Computed values

Within DFT-r2SCAN, Na2PbGeBr6 (R3) is found to have a r²SCAN energy gap without spin-orbit interaction of 2.60 eV.
K2NaPaTe4 (P2/m) was studied in DFT-r2SCAN, where its r²SCAN energy gap without spin-orbit interaction equals 0.96 eV.
Bi2(SeO4)(TeO3)2 (C2/c) was studied in DFT-r2SCAN, where its r²SCAN energy gap without spin-orbit interaction equals 3.98 eV.
Within DFT-r2SCAN, Y2CS (R3m) is found to have a r²SCAN energy gap without spin-orbit interaction of 0.66 eV.
C2H5KN3O3PS2 (P-1) was studied in DFT-r2SCAN, where its r²SCAN energy gap without spin-orbit interaction equals 3.87 eV.
NaYZn(SO4)3 (R3c) was studied in DFT-r2SCAN, where its r²SCAN energy gap without spin-orbit interaction equals 5.35 eV.
KCaAlF6 (Imma) was studied in DFT-r2SCAN, where its r²SCAN energy gap without spin-orbit interaction equals 7.82 eV.
Within DFT-r2SCAN, marcasite-type OsP2 (Pnnm) is found to have a r²SCAN energy gap without spin-orbit interaction of 0.90 eV. In the lab, it shows a band gap of 1.13 eV (powder, 298 K, diffuse reflectance).
Na2SiP2 (Ibam) was studied in DFT-r2SCAN, where its r²SCAN energy gap without spin-orbit interaction equals 1.16 eV.
Li4ZnTeO6 (C2) was studied in DFT-r2SCAN, where its r²SCAN energy gap without spin-orbit interaction equals 3.57 eV.
TlH2PO3Se (Cm) was studied in DFT-r2SCAN, where its r²SCAN energy gap without spin-orbit interaction equals 3.50 eV.
Ru(NH3)2(NO)Cl3 (P2_1/c) was studied in DFT-r2SCAN, where its r²SCAN energy gap without spin-orbit interaction equals 2.27 eV.
C12H15N7O2 (P2_1/m) was studied in DFT-r2SCAN, where its r²SCAN energy gap without spin-orbit interaction equals 3.30 eV.
Within DFT-r2SCAN, C17H15CdNO6 (C2/c) is found to have a r²SCAN energy gap without spin-orbit interaction of 3.36 eV.
Within DFT-r2SCAN, C16H11Cl2NO4 (P-1) is found to have a r²SCAN energy gap without spin-orbit interaction of 2.94 eV.
C11H11Cl4N3OPd (P-1) was studied in DFT-r2SCAN, where its r²SCAN energy gap without spin-orbit interaction equals 1.71 eV.